Calculated properties

1. gallium phosphate (Cc): HSE06 calculated band gap 6.6 eV [experiment: GaPO4 (P3121): band gap = 7.1 eV]
2. ZnSnF₄ (C2/c): HSE06 calculated band gap 4.2 eV
3. Li2CrS3 (C2/c): HSE06 calculated band gap 0.0 eV
4. Rb₃MnCl₇ (P4/mbm): r2SCAN+U+rVV10 calculated band gap 1.0 eV